First-principles data

fcc Ca, biaxial ε_∥ = -1%, (111) plane by r2SCAN (remark: doubtful) → λ_ep 0.125
alpha-Al, biaxial ε_∥ = +0.5%, (110) plane by PBEsol (remark: doubtful: the k-mesh, or the interpolation on it, may be too coarse) → λ_ep 0.414, average distance an electron travels between collisions at 300 K 22.62 nm [experimental value: unstrained Al (Fm-3m): electron–phonon coupling constant = 0.38 (by McMillan's formula, inverted McMillan formula from Tc and the Debye temperature)]